cubic trivanadium silicide was studied in r²SCAN, where its shear modulus μ equals 87 GPa and its elastic modulus (E) equals 228 GPa. Experimentally, V3Si (Pm-3n) has a Young's modulus of 213 GPa (ultrasonic).

LiBrO3 [Pnma] was studied in r²SCAN, where its shear modulus μ equals 28 GPa and its elastic modulus (E) equals 69 GPa.

Within r²SCAN, LiZn2InS4 [I-42m] is found to have a shear modulus μ of 26 GPa and an elastic modulus (E) of 67 GPa.

LiW3O8 [P-1] was studied in r²SCAN, where its shear modulus μ equals 74 GPa and its elastic modulus (E) equals 186 GPa.

Within r²SCAN+U, Mg6CoO8 [Fm-3m] is found to have a shear modulus μ of 114 GPa and an elastic modulus (E) of 274 GPa.

ZnAl3 [Pm-3m] was studied in r²SCAN, where its shear modulus μ equals 34 GPa and its elastic modulus (E) equals 90 GPa.

Sr2AgCd2V3O12 [I4_1/acd] was studied in r²SCAN, where its shear modulus μ equals 35 GPa and its elastic modulus (E) equals 93 GPa.

GaSiO2N [C2/m] was studied in r²SCAN, where its shear modulus μ equals 124 GPa and its elastic modulus (E) equals 316 GPa.

Y3ThN4 [Pm-3m] was studied in r²SCAN, where its shear modulus μ equals 114 GPa and its elastic modulus (E) equals 280 GPa.

Within r²SCAN+U, ZnMo2O4 [Fd-3m] is found to have a shear modulus μ of 42 GPa and an elastic modulus (E) of 116 GPa.

Ti3WN4 [Pm-3m] was studied in r²SCAN, where its shear modulus μ equals 172 GPa and its elastic modulus (E) equals 438 GPa.

marcasite-type osmium ditelluride was studied in r²SCAN+rVV10, where its shear modulus μ equals 87 GPa and its elastic modulus (E) equals 215 GPa.